Computed values

Ga2 In1 N4 Y1 in I-4, no. 82 / WC / calculated lowest direct band-gap energy E_dir: 1.555 eV
strontium telluride (SrTe) in P6₃/mmc, no. 194, ε = +2.4% along [11-20], all other strain components zero / r2SCAN meta-GGA / calculated E_g: 2.25 eV; vs observed: unstrained SrTe (Fm-3m): smallest direct gap = 3.6 eV (optical spectroscopy)
SbBN2 in P-4m2 / DFT-LDA (remark: doubtful: it relaxed to a cell whose proportions differ from the given one's by over 8%) / near-Fermi-level density of states (DOS, window half-width ≈ 0.2 eV): 0.508 states/eV per atom / Fermi-surface average of v_F: 4.159 10⁵ m/s
Pb2Cd2S3Se in R-3m / DFT (PBEsol) (remark: doubtful) / average electronic part of the relative permittivity: 14.59 / direction-averaged lattice contribution to the thermal conductivity at 300 K: 1.232 W/mK / lattice contribution to the thermal conductivity normal to the c axis at 300 K: 1.248 W/mK / lattice thermal conductivity in the c direction at 300 K: 1.202 W/mK / average κ_L at 300 K (isotopically pure): 1.234 W/mK / directionally averaged long-wavelength refractive index: 3.819
N1 Sc1 Sn1 Ti1 in P6₃mc, no. 186 / WC (remark: doubtful: it includes the strain energy of another functional's geometry) / enthalpy of formation: -1.30 eV/atom
SnSTe in P-3m1 / SOGGA / near-Fermi-level density of states (DOS, window half-width ≈ 0.2 eV): 0.320 states/eV per atom
Rb2TaSCl5 in I4mm / DFT (PBEsol) / mean atomic volume: 27.8 Å3/atom
Al1 Ca2 Na1 S4 in I-42m, no. 121 / HSE06 hybrid DFT (remark: doubtful: it relaxed to a cell whose proportions differ from the given one's by over 8%) / electron effective mass: 0.32 m_0